Calculated properties

| Crystal | Space group | Method | Volume [Å³ per atom] | expt. |
|---|---|---|---|---|
| orthorhombic Pd₃Ag₂Sb | Cmmm | DFT (r2SCAN) | 16.8 | - |
| WC-type MoN | P-6m2 | DFT-PBEsol | 9.9 | MoN (P63mc): volume 10.01 Å³/atom (diffraction) |